We ran vdW-DF-cx on tetragonal CuO (P42/mmc, tetragonal) (pressure: 4 GPa) and found that its average DOS within approximately ±0.2 eV of the Fermi level is 0.567 states/eV per atom and its average Fermi velocity is 2.915 10⁵ m/s. We ran LAK on Ni3Ga (Pm-3m) and found that its average DOS within approximately ±0.2 eV of the Fermi level is 0.464 states/eV per atom, its average Fermi velocity is 3.192 10⁵ m/s, its spin polarisation near the Fermi level is -43.28 % and its maximum local spin moment is 0.435 μB. We ran LDA (VWN) on tetragonal RuMo (P4/mmm, tetragonal) and found that its average DOS within approximately ±0.2 eV of the Fermi level is 1.084 states/eV per atom and its average Fermi velocity is 5.903 10⁵ m/s. When Bh-ordered PtCo is calculated with optB88-vdW, the average DOS within approximately ±0.2 eV of the Fermi level is 1.011 states/eV per atom, the average Fermi velocity is 3.657 10⁵ m/s, the spin polarisation near the Fermi level is -63.76 % and the maximum local spin moment is 1.844 μB. When PtCo (P4/mmm) is measured, the ordered moment is 1.7 μB (powder, for Co, neutron diffraction). We ran r²SCAN on monoclinic Zr3WSi4 (Pm, monoclinic) (in the unit cell of WTi3Si4) and found that its average DOS within approximately ±0.2 eV of the Fermi level is 0.413 states/eV per atom. When orthorhombic Cu2NiCo (Imm2, orthorhombic) (-1.5% strain applied along the [001] axis) is calculated with PBE, the average DOS within approximately ±0.2 eV of the Fermi level is 0.971 states/eV per atom, the average Fermi velocity is 2.615 10⁵ m/s, the spin polarisation near the Fermi level is -64.89 % and the maximum local spin moment is 1.592 μB. We ran r²SCAN+D3(BJ) on hexagonal ReZrS2Te2 (P-6m2, hexagonal) (pressure: 0.5 GPa) and found that its average DOS within approximately ±0.2 eV of the Fermi level is 0.909 states/eV per atom. When B20-type MnGe is calculated with PBEsol, the average DOS within approximately ±0.2 eV of the Fermi level is 0.629 states/eV per atom, the spin polarisation near the Fermi level is 8.11 % and the maximum local spin moment is 1.970 μB. In the lab, it shows an ordered moment of 1.83 μB (B20 cubic, for Mn, 10 K, neutron powder diffraction). We ran RPBE on Pd2RuNiGe2 (P-6m2) and found that its average DOS within approximately ±0.2 eV of the Fermi level is 0.553 states/eV per atom. We ran r²SCAN+D4 on hexagonal Hg2La (P6/mmm, hexagonal) and found that its average DOS within approximately ±0.2 eV of the Fermi level is 0.712 states/eV per atom and its average Fermi velocity is 5.328 10⁵ m/s. When Sr2TiRuO6 (I4/m) (on the lattice of Sr2HfRuO6) is calculated with r²SCAN, the average DOS within approximately ±0.2 eV of the Fermi level is 0.239 states/eV per atom, the spin polarisation near the Fermi level is -100 % and the maximum local spin moment is 1.454 μB. We ran r²SCAN on In2NAs (R3m) and found that its average DOS within approximately ±0.2 eV of the Fermi level is 0.124 states/eV per atom.